Simulation summary

r2SCAN+rVV10 predicts that InZn3AgS5 [No. 1] has a V/N of 21.3 Å^3/atom.
r2SCAN+rVV10 predicts that Nb6Ba4O19 [No. 197] has a V/N of 15.1 Å^3/atom.
r2SCAN+U predicts that VDyO3 [No. 62] has a V/N of 11.2 Å^3/atom.
r2SCAN meta-GGA gives Fe3Ni2 [P4/mmm] a V/N of 11.3 Å^3/atom.
r2SCAN meta-GGA predicts that BaCd11 [I41/amd] has a V/N of 23.5 Å^3/atom.
r2SCAN meta-GGA predicts that Hf5C4O [No. 12] has a V/N of 12.4 Å^3/atom.
r2SCAN meta-GGA predicts that Fe4MnVSi2 [No. 123] has a V/N of 11.2 Å^3/atom.
r2SCAN meta-GGA predicts that Zn2MgO3 [No. 71] has a V/N of 10.5 Å^3/atom.
r2SCAN+rVV10 gives Sc8CN3 [No. 166] a V/N of 16.2 Å^3/atom.
r2SCAN+rVV10 gives Ba3VAs3O [Pnma] a V/N of 30.0 Å^3/atom.
r2SCAN meta-GGA predicts that AlIn3Sc4 [No. 229] has a V/N of 21.6 Å^3/atom.
r2SCANh predicts that Ta8ZnMg15N24 [No. 1] has a V/N of 13.1 Å^3/atom.
HSE06 hybrid DFT gives Cr7Mn16CaO32 [No. 1] a V/N of 11.0 Å^3/atom.
DFT (PBEsol) gives orthorhombic Ni4B3 a V/N of 8.2 Å^3/atom. Measurements on it find a volume of 8.36 Å³/atom (diffraction).
r2SCAN meta-GGA predicts that Zr3Li4S8 [No. 166] has a V/N of 20.4 Å^3/atom.
r2SCAN+rVV10 predicts that Zn4PdLi [No. 63] has a V/N of 13.6 Å^3/atom.
r2SCAN meta-GGA gives SnZr3O8 [No. 35] (no spin) a V/N of 11.4 Å^3/atom.
r2SCAN meta-GGA gives VNb24La7O72 [No. 1] a V/N of 14.0 Å^3/atom.
r2SCAN meta-GGA gives Mn31NiN32 [No. 139] a V/N of 9.2 Å^3/atom.
r2SCAN+rVV10 predicts that SrSi [No. 71] has a V/N of 27.7 Å^3/atom. Experimentally, SrSi (Cmcm) has a volume of 27.64 Å³/atom (diffraction).
r2SCANh predicts that PdCd7Si8As4P12 [P1] has a V/N of 21.4 Å^3/atom.
rev-vdW-DF2 predicts that Dy3P2 [No. 164] has a V/N of 25.1 Å^3/atom.
r2SCAN+rVV10 gives Hg3BeTe4 [I-42m] a V/N of 31.0 Å^3/atom.
r2SCAN meta-GGA gives Cu2SrGeSe4 [No. 40] a V/N of 23.9 Å^3/atom.